Task: estimate the r2SCAN result for trigonal V6C5.
Answer: atomic volume 9.7 Å3/atom
Measurements on it find a volume of 9.79 Å³/atom (diffraction).

Q: What does r2SCAN+D4 give for Ge2TeS in Pmc21?
A: The atomic volume is 25.2 Å3/atom.